Compound, Symmetry, System, Method, Remark, Result, measured
MgHg3Te4, "P-43m, no. 215", -, HISS, -, calculated energy gap 1.06 eV, -
Hf2ZrNbN4, "P-6m2, no. 187", -, PET-MAD-S 1.6 (machine-learned potential), -, bulk modulus B 231 GPa, -
CuInSb, "P3m1, no. 156", -, HSE06, doubtful: it includes the strain energy of another functional's geometry, ΔE_f 0.07 eV atom⁻¹, -
Ba2IrZnO6, "Fm-3m, no. 225", -, PBEsol, not the ground state, single-crystal elastic constant C44 77.62 GPa; max. atomic spin moment m_s 1.095 μB; Hill-averaged Poisson ratio 0.312; longitudinal sound speed in the polycrystalline material 5.260 km/s; transverse elastic wave velocity in the polycrystal 2.752 km/s; elastic-constant Debye temperature T_D 389.7 K, -
Ru2NiAl3, "P-3m1, no. 164", under biaxial strain of +3% in the (0001) plane, r²SCAN, -, lowest zone-centre optic mode frequency (negative when imaginary) 173.4 cm-1, -
LuCuO2, "P63/mmc, no. 194", -, r²SCAN, without LO-TO splitting, highest-frequency Γ mode without LO–TO splitting 747 cm-1, -
CrMoPt8, "P4/m, no. 83", -, r²SCAN, -, net magnetic moment μ 0.21 μ_B/atom, -
BaPtSbGe2, "Fmm2, no. 42", -, r²SCAN, -, cell volume per atom 23.7 A^3/atom, -
ScLuO3, "P-6m2, no. 187", -, HSE06, -, calculated direct band gap 3.643 eV, -
LiGaS2 (lithium thiogallate), "P-4m2, no. 115", -, PBEsol+D3(BJ), -, conduction-band effective mass 0.24 m_e, -
Ti4Ni3PtGe4, "P-43m, no. 215", -, LDA, -, calculated energy gap 0.32 eV, -
TiSn3C4, "P3m1, no. 156", -, PBEsol, -, ΔE_f 0.57 eV atom⁻¹, -
GaAlPAs, "R3m, no. 160", uniaxial [0001] strain of -2%, HSE06, -, cell volume per atom 21.3 A^3/atom, -
Nb3W2, "Fmmm, no. 69", -, PBEsol, -, cell volume per atom 16.7 A^3/atom, -
GeSb2Te4, R3m, +2% uniaxial strain along [11-20], rVV10, -, energy relative to the unstrained structure 2.003 meV atom⁻¹; longitudinal stress in uniaxial tension (+) or compression (−) 0.948 GPa, -
D022 tantalum trialuminide, -, under biaxial strain of +2% in the (001) plane, SCAN, -, density of states within about 0.2 eV of the Fermi energy 0.157 states/eV per atom; ⟨v_F⟩ 3.200 10⁵ m/s; energy relative to the unstrained structure 12.48 meV atom⁻¹; ⟨σ_∥⟩ (tension positive) 6.113 GPa, -
Li2TiTeO6, "R3, no. 146", -, G0W0+BSE, -, lowest direct exciton binding energy 0.942 eV; photon energy of the first optically allowed exciton resonance 4.837 eV; real part of the complex refractive index at 589 nm with excitonic effects 2.020, -
Co2NiAl, "P4/mmm, no. 123", under 12 GPa, r2SCAN+SOC, -, density of states within about 0.2 eV of the Fermi energy 0.638 states/eV per atom; max. atomic spin moment m_s 1.590 μB; largest absolute orbital contribution to an atom's magnetic moment 0.065 μB, -
GeAs, I4mm, -, r²SCAN, without LO-TO splitting, highest-frequency Γ mode without LO–TO splitting 240 cm-1, "GeAs (C2/m): highest zone-centre phonon 308 cm⁻¹ (single crystal, polarized Raman)"
MnAs2, "Pnnm, no. 58", -, SevenNet-0 (machine-learned potential), -, ΔE_f -0.29 eV atom⁻¹, -
LaTaO4 (lanthanum tantalate), "C2/c, no. 15", -, HSE06+BSE, doubtful, lowest direct exciton binding energy 0.813 eV; photon energy of the first optically allowed exciton resonance 5.040 eV; real part of the complex refractive index at 589 nm with excitonic effects 2.157, -
Hg6SeS5, "P1, no. 1", -, LDA, -, cell volume per atom 22.3 A^3/atom, -
MgCd2Zn2O5, "R3m, no. 160", -, SevenNet-l3i5 (machine-learned potential), without LO-TO splitting, highest-frequency Γ mode without LO–TO splitting 571 cm-1, -
Cs2Sn2O3, "R-3m, no. 166", -, LDA, -, cell volume per atom 24.1 A^3/atom, Cs2Sn2O3 (Pnma): volume 26.63 Å³/atom (diffraction)